| formula | space group | theory | result | lab value |
|---|---|---|---|---|
| C₁₀H₈BrNO₂S | P1̄ | r²SCAN+D3(BJ) | conduction-band effective mass 1.63 m_e | - |
| D022 TiAl₃ | - | LDA | Debye characteristic temperature from elastic data 695.6 K | Debye temperature 681 K (single crystal, 295 K, from elastic constants, ultrasonic velocities) |